Task: estimate the MACE-MPA-0 (machine-learned potential) result for WMoO6 (P4mm).
Answer: lowest Γ-point phonon frequency excluding acoustic modes (imaginary reported as negative) -108.8 1/cm

Task: estimate the DFT-PBE result for tetragonal ordered SrHf0.5Ti0.5O3 (I4/m) (lattice parameters set to Sr2HfZrO6 values) (remark: doubtful).
Answer: directional harmonic mean hole mass ⟨1/m_h*⟩⁻¹ 1.807 mₑ

Task: estimate the DFT-PBEsol result for tetragonal Na3AsSe4 (P-42_1c) (remark: doubtful: it includes the strain energy of another functional's geometry).
Answer: formation energy per atom -0.67 eV per atom

Experimentally, unstrained SiO2 (P42/mnm) has an optical gap of 8.75 eV (single crystal, 290 K, optical absorption threshold).
Task: estimate the DFT (LDA) result for SiO2 (P6322) (+1.2% biaxial strain in the (10-10) plane).
Answer: calculated minimum direct band gap 6.446 eV

Task: estimate the revPBE result for orthorhombic TiNbGe2Si2 (F222) (+1% [010] uniaxial strain).
Answer: DOS within ~0.2 eV of E_F 0.281 states/eV per atom

Task: estimate the DFT-r2SCAN result for AgTaS3 (R3c).
Answer: effective mass of electrons 0.48 mₑ

Task: estimate the r2SCAN+rVV10 result for orthorhombic Sn2AsBr (Amm2).
Answer: formation energy per atom -0.21 eV per atom

Task: estimate the DFT-PBEsol result for cubic ordered Al0.75In0.25N (P-43m) (pressurized to 1.5 GPa).
Answer: calculated minimum direct band gap 2.430 eV

Task: estimate the DFT (LDA) result for tetragonal BaNi2As2 (+0.75% (001) biaxial strain).
Answer: mean atomic volume 18.8 Å3/atom

Q: What does DFT-r2SCAN give for tetragonal ZnIn2Se4 (I-4)?
A: The static dielectric constant ε_0 is 10.1.

Q: What does DFT-PBEsol give for Mo9PtNiCu (P4mm)?
A: The calculated E_g is 0.00 eV.

Q: What does DFT-HSE06 give for HfTi3O8 (Cm) (+3.6% biaxial strain in the (001) plane, other dimensions held)?
A: The calculated minimum direct band gap is 4.039 eV.

Q: What does DFT-PBE give for Li3Cr2Zn3 (P4mm) (+0.5% biaxial strain in the (001) plane)?
A: The mean atomic volume is 15.9 Å3/atom.

As measured, unstrained PbBr2 (Pnma) has a band gap of 4.23 eV (from exciton spectrum).
Task: estimate the GW (G₀W₀@LDA) result for PbBr2 (Cmce) (+0.5% biaxial strain in the (001) plane).
Answer: calculated minimum direct band gap 3.831 eV

Q: What does PBE+D3(BJ) give for orthorhombic AuO2 (Cmcm) (lattice parameters set to CuO2 values)?
A: The mean NN distance is 1.938 Å and the average distance from the Au site to its 6 nearest neighbors is 2.070 Å.

Task: estimate the DFT-HSE06 result for monoclinic SnSi5C6 (Pm).
Answer: calculated minimum direct band gap 1.980 eV

Task: estimate the vdW-DF-C09 result for hexagonal NiTe (P6_3/mmc) (lattice parameters set to CrTe values).
Answer: total magnetic moment per atom 0.00 μB per atom

Q: What does r2SCAN+D3(BJ) give for rhombohedral ordered In0.5Ga0.5Se (R3m)?
A: The calculated E_g is 0.88 eV.

Experiment gives TiO2 (Pbca) a = 5.145, b = 9.184, c = 5.447 Å (diffraction, on the paper's own axes). Experiment gives unstrained TiO2 (brookite, Pbca) a density of 4.1 g/cm³ (specific gravity).
Task: estimate the DFT-PBE result for brookite TiO2 (Pbca) (-2% [001] uniaxial strain).
Answer: unit cell dimension a 5.205 Å, lattice parameter b 9.334 Å, unit cell dimension c 5.396 Å, density 4.047 g cm⁻³, mean NN distance 1.890 Å and shortest O–X distance (X in the first shell) 1.867 Å

Q: What does DFT-r2SCAN give for orthorhombic NbRu3O8 (Cmmm)?
A: The DOS within ~0.4 eV of E_F is 0.501 states/eV per atom.

Q: What does GFN1-xTB (tight binding) give for In4AlP5 (R3m)?
A: The C44 is 23.74 GPa.

Task: estimate the DFT-PBEsol result for hexagonal ordered Sn0.5Si0.5C (P6_3mc) (-1.5% [0001] uniaxial strain).
Answer: calculated E_g 1.11 eV

Q: What does DFT-PBEsol give for MnSe (P63/mmc) (-0.5% uniaxial strain along [0001])?
A: The total magnetic moment per atom is 0.00 μB per atom.

In the lab, Al2Cu (I4/mcm) shows a formation enthalpy of -9.75 kcal/mol (298 K).
Q: What does SevenNet-l3i5 (machine-learned potential) give for tetragonal Al2Cu (P4/mmm)?
A: The formation energy per atom is -0.05 eV per atom.